Calculated properties

hybrid DFT (HSE06) run on anatase (TiO2), (101) surface plane, 3.5 Å thick film finished: calculated E_gap = 4.83 eV [measured: bulk TiO2 (anatase, I41/amd): band gap 3.2 eV (bulk)]
HISS+SOC run on O6 Sn1 Ti2(10-11) surface (space group P-31m), 12.4 Å thick film finished: calculated E_gap = 4.74 eV
hybrid DFT (HSE06) run on Co4 Ga3 Mg1(11-20) surface (space group R-3m), 8.1 Å thick film finished: calculated E_gap = 0.00 eV
HSE12s run on Co3 Ge1 Y2(10-10) surface (space group P63/mmc), 9.0 Å thick film finished: calculated E_gap = 0.00 eV
HSE12 run on Ga1 In3 Se2 Te2 (space group Pm), 2D form, thickness 1 layer finished: calculated E_gap = 2.14 eV
HSE06@PBE run on rhombohedral KO3I(11-20) surface, 9.2 Å thick film finished: calculated E_gap = 4.35 eV [measured: bulk KO3I (P1): optical gap 4.02 eV (single crystal, 298 K, optical absorption edge)]
SCAN+rVV10 run on ZrAg5 (space group C2/m), (100) surface, 13.1 Å film finished: calculated E_gap = 0.00 eV
vdW-DF2 run on Ag1 Ca5(100) surface (space group C2/m), 12.1 Å thick film finished: calculated E_gap = 0.00 eV
DFT (r2SCAN) run on Al1 Ga4 Ni5(101) surface (space group P4/mmm), 8.5 Å thick film finished: calculated E_gap = 0.00 eV
r2SCAN+D3(BJ)-ATM run on MgTiN2 (space group R-3m), (11-20) surface, 10.5 Å film finished: calculated E_gap = 0.85 eV
DFT (r2SCAN) run on SrPd5Bi2, (001) film, about 12 Å thick (on the ordered crystal's own axes), with As for the outermost Bi finished: calculated E_gap = 0.00 eV
DFT-PBEsol run on Co2Ag2Cu (space group C2/m), (001) surface, 5.5 Å film finished: calculated E_gap = 0.00 eV
hybrid DFT (HSE06) run on S1 Zr1(100) surface (space group P4/nmm), 16.1 Å thick film finished: calculated E_gap = 0.00 eV [measured: bulk S1 Zr1 (NaCl type, Fm-3m): band gap 0 eV (a metal, no gap)]
hybrid DFT (HSE06) run on Cr2 Mn1 O8 W1(100) surface (space group Cmmm), 9.5 Å thick film (remark: not the ground state) finished: calculated E_gap = 0.00 eV
hybrid DFT (HSE06) run on Pd1 Rh5 Y6(010) surface (space group Cmmm), 21.5 Å thick film finished: calculated E_gap = 0.00 eV
hybrid DFT (HSE06) run on SnGeHf2Br12 (space group C2/m) finished: calculated E_gap = 3.07 eV
DFT-PBEsol run on Ir4 Mn1(001) surface (space group I4/m), 3.8 Å thick film (remark: not the ground state) finished: calculated E_gap = 0.00 eV
hybrid DFT (HSE06) run on Mo4 Si3 V1(101) surface (space group I4/mcm), 8.6 Å thick film finished: calculated E_gap = 0.00 eV
hybrid DFT (HSE06) run on Ge1 Te1 (space group R-3m), 2D form, thickness 1 layer finished: calculated E_gap = 0.85 eV [measured: bulk Ge1 Te1 (amorphous): optical gap 0.7 eV (298 K, Tauc gap)]
PBEsol+SOC run on As1 Co1 Nd1 O1 (space group P4/nmm) finished: calculated E_gap = 0.00 eV [measured: band gap 0 eV (metallic, no gap)]
hybrid DFT (HSE06) run on Ca1 Cu4 Zn4(101) surface (space group I4/m), 15.1 Å thick film finished: calculated E_gap = 0.00 eV
hybrid DFT (HSE06) run on Cl4 F2 Sn1 Tl2 (space group C2/m) finished: calculated E_gap = 3.94 eV
hybrid DFT (HSE06) run on Au1 Ba6 Ni1 (space group P-31c) finished: calculated E_gap = 0.00 eV
DFT (r2SCAN) run on Cl1 Lu1 O3 Se1(010) surface (space group Pnma), 3.4 Å thick film finished: calculated E_gap = 5.48 eV
hybrid DFT (HSE06) run on Pt1 Zn2 Zr1 (space group F-43m) finished: calculated E_gap = 0.00 eV
DFT-PBEsol run on As2 Ba1 O8 V1(100) surface (space group C2/m), 4.1 Å thick film finished: calculated E_gap = 0.00 eV
HISS run on FeZn (space group P4/mmm) finished: calculated E_gap = 0.00 eV
hybrid DFT (HSE06) run on TaRh3, (0001) film, about 11 Å thick, with Ni for the outermost Rh finished: calculated E_gap = 0.00 eV
HSEsol run on Sn2 V1 (space group P6422) finished: calculated E_gap = 0.00 eV
DFT (LDA) run on F2 O2 W1 (space group Cc), 2D form, 2-layer finished: calculated E_gap = 2.19 eV
hybrid DFT (HSE06) run on MgGa2O4 (space group R3m) finished: calculated E_gap = 4.37 eV
DFT (r2SCAN) run on Pb3 Se1 Sn3 Te5(110) surface (space group P2/m), 11.6 Å thick film finished: calculated E_gap = 0.42 eV